MACE-MPA-0 (machine-learned potential) predicts that rutile titanium(IV) oxide (P4$_2$/mnm) has a volume of 11 Å³ per atom. In the lab, TiO2 (P42/mnm) shows a volume of 10.41 Å³/atom (diffraction).
revPBE gives the ordered ZnS$_{0.5}$Te$_{0.5}$(11-20) surface (P3m1) (film 4.0 angstroms in thickness) an ionization energy of 5.8 eV.
HSE06@PBE predicts that Si$_\text{i}$[0] in ordered Mg$_2$Ge$_{0.5}$Si$_{0.5}$O$_4$ (P3m1) (periodic cell with 28 atoms) has a calculated widest gap near the Fermi level of 2.405 eV and a calculated gap between filled and empty levels of 1.749 eV.
HSE06@PBE predicts that the CaCdF$_4$(100) surface (C2/m) (film 18.7 angstroms in thickness) has an electron affinity of 3.2 eV.
PBE+D3(BJ) gives a sheet of Hf2VSe6 (C2/m) (1 layer) a cleavage energy of 0.5 J/m².
DFT-PBEsol gives a neutral N interstitial in Sc2BC2 (I4/mmm) (under -0.75% of biaxial strain in the (001) plane, 25-atom cell) a largest shift of a host atom of 0.787 Å.
PBE+D4 gives ordered HgTe$_{0.75}$Se$_{0.25}$ (P-43m) a volume of 34 Å³ per atom.
DFT-PBE gives the InAl$_2$AsSb$_2$(010) surface (Cm) (film 6.6 angstroms in thickness) a surface energy of 0.5 J/m².